Calculated properties

Cd5ZnS5Te (Cm) by r2SCAN → first-shell ⟨d⟩ at the Cd site 2.759 angstrom
monoclinic Ca2Sr2BaO5 (C2/m, monoclinic) by r2SCAN → length of lattice vector a 12.06 angstrom, b lattice parameter 3.574 angstrom, unit-cell parameter c 8.840 angstrom, ρ 4.728 g/cm³, average nearest-neighbor distance 2.459 angstrom, lattice angle β of the conventional cell 119.4 deg
Sc6HfZrCu4 (I4/mmm) by SG4 → density of states N(E) averaged over approximately EF ± 0.4 eV 1.002 states/eV per atom, enthalpy of mixing ΔH_mix from the P4/mmm end members Sc3HfCu2 and Sc3ZrCu2 -0.028 meV/atom
trigonal CdZn5Se6 (P31m, trigonal) by DD-r²SCANH → calculated VBM–CBM gap 2.68 eV [experimental value: CdZn5Se6 (alloy, F-43m): band gap = 2.43 eV (295 K, free-exciton photoluminescence)]